Simulation summary

FeCoPtNi (Pmmm), +1% biaxial strain in the (001) plane by DFT-PBE -> longest Co–X distance (X = first-shell neighbor) 2.621 Å, perpendicular strain ε⊥ along the (001) normal -0.967 %
ordered Hf0.5Ti0.5O2 (C2/m) by DFT-r2SCAN (remark: doubtful) -> mh* (harmonic average over directions) 2.559 m0
In7N2P3As2 (Imm2) by GFN1-xTB (tight binding) (remark: without LO-TO splitting) -> top zone-centre optical mode 384 cm⁻¹
HfZr2N3 (Cm), -1.2% uniaxial strain along [001] by DFT-PBEsol -> electronic DOS in a window of about ±0.4 eV centered on the Fermi energy 0.248 states/eV per atom, E_strain 1.979 meV atom⁻¹, uniaxial stress (+ tensile, − compressive) -4.530 GPa
Pb2ZrSnSe6 (Cm) by DFT-r2SCAN -> mean bond length between the Se site and its 2 nearest neighbours 2.736 Å
β-Cu2HgI4 (I-42m), +2.4% uniaxial strain along [110] by DFT-PBE -> average volume per atom 35.4 A^3/atom [measured: unstrained Cu2HgI4 (I-42m): volume 32.45 Å³/atom (diffraction)]
W2S3Te (P3m1) by DFT-PBE (remark: doubtful: it includes the strain energy of another functional's geometry) -> E_f -0.59 eV/atom
MgMnBi2 (P4/nmm) by DFT-PBEsol -> magnetic moment per atom 0.00 μB per atom
alpha-germanium(II) sulfide by HSE06@PBE -> calculated Eg^dir 1.814 eV [measured: smallest direct gap 1.59 eV (single crystal, 295 K, photoreflectance)]
AlWCO (P3m1), on the lattice of AlWCN by DFT-PBEsol -> mean NN distance 1.924 Å, mean bond length between the O site and its 4 nearest neighbours 1.936 Å
Sn5Ge5Si2 (Cm) by DFT-PBEsol -> electronic DOS in a window of about ±0.4 eV centered on the Fermi energy 0.112 states/eV per atom
Au2Cu2InSb (I4mm) by DFT-PBEsol -> E_f -0.09 eV/atom
ordered MoS0.5Se1.5 (P-3m1), P-3m1 order with 5% unlike pairs by DFT (LDA) -> calculated bandgap 0.36 eV
ordered Mg0.25Zn0.75O (P3m1), -1.6% biaxial strain in the (0001) plane by GLLB-SC -> calculated bandgap 2.99 eV [measured: Mg0.25Zn0.75O (alloy, wurtzite, P63mc): band gap 3.8 eV (film, 300 K, optical absorption)]
RhRu2Al6 (C2/m), at 15 GPa by optB88-vdW -> average volume per atom 15.7 A^3/atom
thallium phosphide (Pm-3m) by DFT-r2SCAN -> electronic DOS in a window of about ±0.2 eV centered on the Fermi energy 0.631 states/eV per atom
ordered Al0.25Ga0.75N (P3m1) by PBE0 -> calculated Eg^dir 4.283 eV [measured: Al0.25Ga0.75N (alloy, P63mc): band gap 3.95 eV (film, 106 nm, 300 K, spectroscopic ellipsometry)]
InTe, sheet by DFT-PBEsol -> conduction-band effective mass 0.34 m0
Sr2OTe (R-3m) by SevenNet-0 (machine-learned potential) -> average volume per atom 26.6 A^3/atom
SrTiNi2As2 (R3m), on the lattice of SrTiNi2Sb2 by vdW-DF-cx -> electronic DOS in a window of about ±0.2 eV centered on the Fermi energy 0.321 states/eV per atom
HfTi3Si4 (P21/m), P21/m order with 30% unlike pairs by MS2 (remark: doubtful: it includes the strain energy of another functional's geometry) -> E_f -0.69 eV/atom
B32 LiIn by DFT-r2SCAN -> average volume per atom 19.8 A^3/atom [measured: volume 19.53 Å³/atom (diffraction)]
TaNbW2S4Se4 (P-6m2) by PBE+D3(BJ) -> min. optical phonon freq. at Γ (imag. as negative) 15.37 cm⁻¹
ordered Hg0.5Zn0.5Se (R3m) by DFT-HSE06 -> calculated bandgap 0.81 eV